Mg3FeO4 in Pm-3m; r2SCAN+rVV10 (remark: not the ground state); maximum local spin moment: 3.442 μB
RuNi<sub>3</sub>Si<sub>8</sub> in #221, (001)-plane biaxial strain: +2.4%; TPSS; mean density of states in a window of roughly ±0.4 eV centred on E<sub>F</sub>: 0.247 states/eV per atom
beta-BaZrF<sub>6</sub>; PET-MAD-S 1.6 (machine-learned potential); atomic volume: 15.0 Å^3/atom; vs expt.: volume 15.02 Å³/atom (293 K, diffraction)
MgHg<sub>4</sub>STe<sub>4</sub> in #119, pressure: 1.5 GPa; GGA-PBEsol (remark: without LO-TO splitting); highest phonon wavenumber at q = 0 (without LO–TO splitting): 278 cm⁻¹
AuLiF<sub>6</sub> in #148; HSE; computed energy gap: 4.23 eV
LaGaSe<sub>2</sub> in #4; r²SCAN; transverse acoustic velocity v<sub>T</sub> in polycrystalline form: 2.350 km/s; Debye temperature Θ<sub>D</sub> from the average sound velocity: 264.7 K
CaBeZn<sub>2</sub>O<sub>4</sub> in #121; PBE0; atomic volume: 10.9 Å^3/atom
ZnTiGa<sub>2</sub> in #123; MS-B86bl; atomic volume: 14.9 Å^3/atom
MoAu8 in I4/mmm; rVV10; mean density of states in a window of roughly ±0.2 eV centred on E<sub>F</sub>: 0.645 states/eV per atom; degree of spin polarisation around E<sub>F</sub>: 3.53 %; maximum local spin moment: 2.151 μB
ZrGa in #123, lattice fixed to that of ZrAl; LDA; mean density of states in a window of roughly ±0.2 eV centred on E<sub>F</sub>: 0.656 states/eV per atom; mean carrier speed at the Fermi energy: 5.542 10⁵ m/s
CuGaTeSe in Cc; r²SCAN; mass density: 5.762 g cm⁻³; mean NN distance: 2.463 Å; unit-cell parameter a: 8.232 Å; lattice parameter b: 8.233 Å; lattice parameter c: 7.060 Å; conventional unit cell angle β: 125.0 deg
NaAgLi<sub>2</sub>ZrO<sub>4</sub> in #8; RPA@r2SCAN; formation energy: -2.21 eV/atom
Ga5N3As2 in R3m, on the lattice of Ga5N3P2; HISS; computed energy gap: 0.00 eV
HgCd<sub>6</sub>SeTe<sub>6</sub> in #160; GGA-PBEsol (remark: without LO-TO splitting); highest phonon wavenumber at q = 0 (without LO–TO splitting): 180 cm⁻¹
SnHg<sub>3</sub>S<sub>4</sub> in #215; PET-MAD-S 1.6 (machine-learned potential); atomic volume: 28.0 Å^3/atom
MgAg<sub>2</sub>SiTe<sub>4</sub> in #121, -3% (100) biaxial strain, out-of-plane dimension fixed; SG4; strain energy E<sub>s</sub>: 17.71 meV atom⁻¹; average in-plane stress (tensile positive): -3.297 GPa
Na<sub>2</sub>PbGeSe<sub>4</sub> in #8, (010)-plane biaxial strain: +1.5%; HSE (remark: without LO-TO splitting); highest phonon wavenumber at q = 0 (without LO–TO splitting): 278 cm⁻¹
Mg<sub>2</sub>WCu<sub>3</sub> in #123; r²SCAN; ρλ along the c-axis: 11.90 10⁻¹⁶ Ω m²
Ga4N3P in I-42m; LDA (remark: doubtful: it includes the strain energy of another functional's geometry); formation energy: -0.64 eV/atom
Ba<sub>3</sub>Lu<sub>4</sub>O<sub>9</sub> in #155; r2SCAN+D3(BJ)-ATM; computed energy gap: 3.62 eV; vs expt.: Ba3Lu4O9 (R3): band gap 5.64 eV (powder, diffuse reflectance)
SrCu<sub>2</sub>S<sub>2</sub> in #139; GGA-PBEsol; formation energy: -0.96 eV/atom
Ru<sub>3</sub>Al<sub>2</sub>Si in #123, lattice fixed to that of Co<sub>3</sub>Al<sub>2</sub>Si; r²SCAN; mean NN distance: 2.412 Å; mean radius of the first coordination shell around the ruthenium site: 2.551 Å
Pb<sub>3</sub>Ge<sub>3</sub>S<sub>2</sub>Se<sub>2</sub>Te<sub>2</sub> in #8, lattice fixed to that of Sn<sub>3</sub>Ge<sub>3</sub>S<sub>2</sub>Se<sub>2</sub>Te<sub>2</sub>; HSE (remark: doubtful: it relaxed to a cell whose proportions differ from the given one's by over 8%); computed energy gap: 0.93 eV
AgZn2InO4 in I-42m; r2SCANh; computed energy gap: 0.90 eV